Simulation summary

CuSbYb (P6<sub>3</sub>/mmc, No. 194) was studied in BEEF-vdW, where its calculated energy gap equals 0.0 eV.
Within DD-RSH-CAM with spin-orbit coupling, AgGaSiTe<sub>4</sub> (I-4, No. 82) is found to have a calculated energy gap of 1.9 eV.
Within HSE06, Ca<sub>2</sub>F<sub>5</sub>H<sub>2</sub>La (Imm2, No. 44) is found to have a calculated energy gap of 4.3 eV.
Within HSE06, NbS3-I (P-1) is found to have a calculated energy gap of 1.1 eV. Measurements on NbS3 (P-1) find a band gap of 1.0 eV (photoconduction edge).
Within r2SCAN, As<sub>2</sub>Nb<sub>3</sub>Se<sub>5</sub> (P4<sub>2</sub>/mnm, No. 136) is found to have a calculated energy gap of 1.0 eV.
PbCl2-type ThS2 (Pnma) was studied in HSE06, where its calculated energy gap equals 1.8 eV.
NaScSe<sub>2</sub> (P3m1, No. 156) was studied in HSE06, where its calculated energy gap equals 2.5 eV.
Within r²SCAN+rVV10, FO<sub>4</sub>PTe (Ima2, No. 46) is found to have a calculated energy gap of 4.5 eV.